Computed values

According to PBE, CaGaGeH in P3m1, no. 156 has a volume of 18.1 Å³ per atom. Experimentally, it has a volume of 17.90 Å³/atom (diffraction). At the PBEsol level, Ga2NSb in R3m, no. 160 shows a volume of 18.4 Å³ per atom. At the MS2 level, wurtzite aluminium antimonide shows a volume of 29.4 Å³ per atom. In the lab, AlSb (F-43m) shows a volume of 28.86 Å³/atom (diffraction). At the PBEsol level, ZrTi7N8 in C2/m shows a volume of 9.6 Å³ per atom.